{"compound": "Pt2Ta3ZrGe4", "space_group": "P1", "system": "P1 configuration, 44% heteroatomic pairs", "method": "DFT-HSE06", "calculated bandgap [eV]": 0.00}
{"compound": "GaZnCo2Ir2Ti2", "space_group": "P-4m2", "method": "DFT-r2SCAN", "calculated bandgap [eV]": 0.00}
{"compound": "VCoNiSi3", "space_group": "R3m", "system": "+2.25% uniaxial strain along [1-100]", "method": "LDA (VWN)", "calculated bandgap [eV]": 0.00}
{"compound": "cubic perovskite TaLiO3", "method": "DFT-HSE06", "calculated bandgap [eV]": 3.83, "experiment": "TaLiO3 (R3c): band gap 4.8 eV (powder, UV-vis diffuse reflectance)"}
{"compound": "RhCoTiSi", "space_group": "Cmmm", "system": "(001) in-plane biaxial strain of +2%", "method": "DFT-PBEsol", "calculated bandgap [eV]": 0.00}
{"compound": "CoFeSi", "space_group": "P63/mmc", "method": "PBEsol+SOC", "calculated bandgap [eV]": 0.00}
{"compound": "CO2", "space_group": "Cc", "method": "TASK", "calculated bandgap [eV]": 8.81}
{"compound": "Pd8Mn", "space_group": "I4/mmm", "system": "spin-restricted", "method": "HSE12s", "calculated bandgap [eV]": 0.00}
{"compound": "δ-Al3Pd2", "space_group": "P-3m1", "method": "DFT-HSE06", "calculated bandgap [eV]": 0.00}
{"compound": "AlMg2Si2", "space_group": "Immm", "system": "-0.8% [010] uniaxial strain", "method": "DFT (LDA)", "calculated bandgap [eV]": 0.00}
{"compound": "TaPb2ScO6", "space_group": "P4/mmm", "system": "P = 8 GPa", "method": "DFT-HSE06", "calculated bandgap [eV]": 3.06}
{"compound": "N2Se3O", "space_group": "Cc", "method": "HSE06+D3(BJ)", "calculated bandgap [eV]": 2.32}
{"compound": "CoCaS2O8", "space_group": "C2/m", "system": "spin spiral with a rotation angle of 120°", "method": "HSEsol", "calculated bandgap [eV]": 4.69}
{"compound": "ZnMgBa2As4", "space_group": "I-4m2", "method": "DFT-HSE06", "calculated bandgap [eV]": 0.20}
{"compound": "La4CoBi2", "space_group": "Cmmm", "method": "DFT-PBEsol", "calculated bandgap [eV]": 0.00}
{"compound": "C7H6Cl4N2O2", "space_group": "Cc", "system": "P = 2 GPa", "method": "DSH", "calculated bandgap [eV]": 5.40}